DFT results

CHGNet 0.3.0+D3(BJ) (machine-learned potential) predicts that orthorhombic scandium aluminum nitride Sc2AlN3 (Immm) ((001)-plane biaxial strain: +3%, cell clamped out of plane) (remark: without LO-TO splitting) has a highest optical phonon frequency at Γ of 541 cm^-1. BLYP predicts that tetragonal Y2PtZn intermetallic (P4/mmm) (remark: without LO-TO splitting) has a highest optical phonon frequency at Γ of 181 cm^-1. r2SCAN gives rhombohedral CsO3Br (R3m) (remark: without LO-TO splitting) a highest optical phonon frequency at Γ of 796 cm^-1. PET-OMAD-S (machine-learned potential) gives trigonal cadmium zinc telluride CdZnTe2 (P3m1) ((0001) in-plane biaxial strain of -1.5%) (remark: without LO-TO splitting) a highest optical phonon frequency at Γ of 178 cm^-1. PBEsol gives BaSrCdAs2 (P3m1) (remark: without LO-TO splitting) a highest optical phonon frequency at Γ of 163 cm^-1. PET-OMat-S (machine-learned potential) gives hexagonal strontium manganese oxide SrMnO3 (P6_3/mmc) (remark: without LO-TO splitting) a highest optical phonon frequency at Γ of 668 cm^-1. Measurements on SrMnO3 (Pm-3m) find a highest zone-centre phonon of 508 cm⁻¹ (polycrystal, 95.8% dense, 80 K, Raman). PBE gives trigonal Cd2Hg2S3Se (P3m1) (remark: without LO-TO splitting) a highest optical phonon frequency at Γ of 270 cm^-1. PBEsol predicts that antiperovskite La3InN (Pm-3m) (-3% biaxial strain in the (001) plane, other dimensions held) (remark: without LO-TO splitting) has a highest optical phonon frequency at Γ of 368 cm^-1.